Sm₂MgSi₂ in P4/mbm
functional: the Hubbard-I limit (on PBEsol, with multiplets scaled to measurement)
unoccupied 4f state energy measured from the Fermi energy: 1.46 eV
lanthanide valence in the Hubbard-I approximation: 3